Simulation summary

compound; symmetry; method; result; experiment
MnP-type PtGe; Pnma; vdW-DF-cx; "unit-cell edge length a 5.760 angstrom; b-axis lattice constant 3.711 angstrom; c 6.094 angstrom"; a = 5.75, b = 3.72, c = 6.11 Å (powder, X-ray diffraction, on the paper's own axes)
NaP2S6Sm; P21/c, no. 14; DFT-PBEsol; "unit-cell edge length a 11.590 angstrom; β 111.87 deg"; -
CeS; Fm-3m; rev-vdW-DF2; unit-cell edge length a 5.672 angstrom; a = 5.778 Å
K3SmAs2S8; C2/c; RPBE; "unit-cell edge length a 10.859 angstrom; b-axis lattice constant 20.173 angstrom; c 9.420 angstrom; β 118.81 deg"; -
zirconium(III) chloride; P63/mcm, no. 193; PBE0; "unit-cell edge length a 7.164 angstrom; c 6.095 angstrom"; a = 6.36 Å (β-TiCl3 type, X-ray diffraction)
kyawthuite (BiSbO4); C2/c; rVV10; "unit-cell edge length a 12.177 angstrom; b-axis lattice constant 5.028 angstrom; c 5.579 angstrom; β 106.24 deg"; b = 4.878 Å (single crystal, single-crystal XRD, on the paper's own axes)
mullite-type BiMn2O5; -; HSEsol; "unit-cell edge length a 7.486 angstrom; b-axis lattice constant 8.465 angstrom; c 5.680 angstrom"; a = 7.53, b = 8.528, c = 5.754 Å (orthorhombic Pbam, phase P1 (magnetic ground state), 10 K, synchrotron powder XRD, on the paper's own axes)
RbAuCl4; C2/c; MS2; "unit-cell edge length a 12.450 angstrom; b-axis lattice constant 5.928 angstrom; c 10.048 angstrom; β 101.36 deg"; b = 5.902 Å (crystal structure determination, on the paper's own axes)
BT4; Pmmn, no. 59; DFT-PBE; "unit-cell edge length a 3.806 angstrom; b-axis lattice constant 14.686 angstrom; c 6.392 angstrom"; a = 3.797, b = 14.532, c = 6.294 Å (X-ray powder diffraction, on the paper's own axes)
L12 Pt3Sc; -; DFT-HSE06; unit-cell edge length a 3.968 angstrom; a = 3.958 Å (ordered Cu3Au type)
langasite-type calcium tantalum gallium silicate; -; DFT-PBEsol; "unit-cell edge length a 8.085 angstrom; c 4.972 angstrom"; a = 8.108, c = 4.985 Å (single crystal, 293 K, single-crystal X-ray diffraction)
BiPS4; Ibca; LAK; "unit-cell edge length a 11.315 angstrom; b-axis lattice constant 10.801 angstrom; c 20.456 angstrom"; a = 10.601, b = 11.112, c = 19.661 Å (diffraction, on the paper's own axes)
FeSi-type AlPt; -; rVV10; unit-cell edge length a 4.954 angstrom; a = 4.866 Å (FeSi type)
zinc-blende HgSe; F-43m; DFT-HSE06; unit-cell edge length a 6.176 angstrom; a = 6.085 Å (zincblende, 293 K)
cubic vanadium(III) nitride; -; BLYP; unit-cell edge length a 4.179 angstrom; a = 4.13 Å (NaCl type)
D024 Pd3Zr; P63/mmc, no. 194; PBE0; "unit-cell edge length a 5.635 angstrom; c 9.264 angstrom"; a = 5.612, c = 9.235 Å (diffraction)
cerium dialuminide; Fd-3m, no. 227; SCAN; unit-cell edge length a 7.937 angstrom; a = 8.04 Å (C15 (Cu2Mg type))
hexagonal lanthanum sesquioxide; P-3m1, no. 164; r²SCANh; "unit-cell edge length a 3.929 angstrom; c 6.123 angstrom"; a = 3.95, c = 6.15 Å (La2O3 type)
scandium orthoaluminate perovskite; -; optB88-vdW; "unit-cell edge length a 5.247 angstrom; b-axis lattice constant 7.258 angstrom; c 4.951 angstrom"; a = 5.231, b = 7.2, c = 4.936 Å (293 K, diffraction, on the paper's own axes)
Ni12P7Yb2; P-6, no. 174; r²SCAN+D3; "unit-cell edge length a 8.937 angstrom; c 3.603 angstrom"; a = 9.051, c = 3.658 Å (diffraction)
ErPdSb; F-43m; r²SCAN+D4; unit-cell edge length a 6.499 angstrom; a = 6.472 Å (single crystal, single-crystal X-ray diffraction)
P12PrRu4; Im-3, no. 204; DFT-r2SCAN; unit-cell edge length a 8.076 angstrom; a = 8.042 Å (filled skutterudite)
CaTi2O4-type magnesium chromite; -; BEEF-vdW; "unit-cell edge length a 2.877 angstrom; b-axis lattice constant 9.606 angstrom; c 9.795 angstrom"; a = 2.851, b = 9.489, c = 9.679 Å (powder, X-ray diffraction, on the paper's own axes)
wurtzite gallium mononitride; P63mc, no. 186; DFT-r2SCAN; "unit-cell edge length a 3.183 angstrom; c 5.183 angstrom"; a = 3.189, c = 5.186 Å (300 K)
Cu2O2Pb; C2/c, no. 15; revPBE+D3; "unit-cell edge length a 8.095 angstrom; b-axis lattice constant 8.068 angstrom; c 6.151 angstrom; β 133.48 deg"; a = 8.223, b = 8.289, c = 6.015 Å (diffraction, on the paper's own axes)
scheelite-type lead tungsten oxide; I41/a, no. 88; B3LYP; "unit-cell edge length a 5.559 angstrom; c 12.289 angstrom"; a = 5.45, c = 12.03 Å (H0_4)
MgSe4SnSr; Fdd2, no. 43; vdW-DF2; "unit-cell edge length a 22.678 angstrom; b-axis lattice constant 22.696 angstrom; c 13.855 angstrom"; a = 21.76, b = 21.858, c = 13.406 Å (293 K, diffraction, on the paper's own axes)
scheelite-type strontium molybdate(VI); I41/a, no. 88; revPBE+D3; "unit-cell edge length a 5.429 angstrom; c 12.103 angstrom"; a = 5.4 Å (powder XRD)
rock-salt ytterbium(III) phosphide; -; revTPSS; unit-cell edge length a 5.556 angstrom; a = 5.555 Å (NaCl type)
PrLuSe3; Cmcm; B3LYP; "unit-cell edge length a 4.093 angstrom; b-axis lattice constant 13.375 angstrom; c 10.079 angstrom"; a = 4.005, b = 12.996, c = 9.865 Å (single crystal, 193 K, single-crystal X-ray diffraction, on the paper's own axes)
silver orthovanadate; C2/c, no. 15; revTPSS; "unit-cell edge length a 9.692 angstrom; b-axis lattice constant 5.052 angstrom; c 10.204 angstrom; β 114.89 deg"; a = 10.188, b = 4.975, c = 10.201 Å (single crystal, 153 K, single-crystal X-ray diffraction, on the paper's own axes)
Hg2SO4; P2/c; DFT (LDA); "unit-cell edge length a 6.231 angstrom; b-axis lattice constant 4.334 angstrom; c 8.218 angstrom; β 92.02 deg"; a = 6.28, b = 4.427, c = 8.367 Å (X-ray diffraction, on the paper's own axes)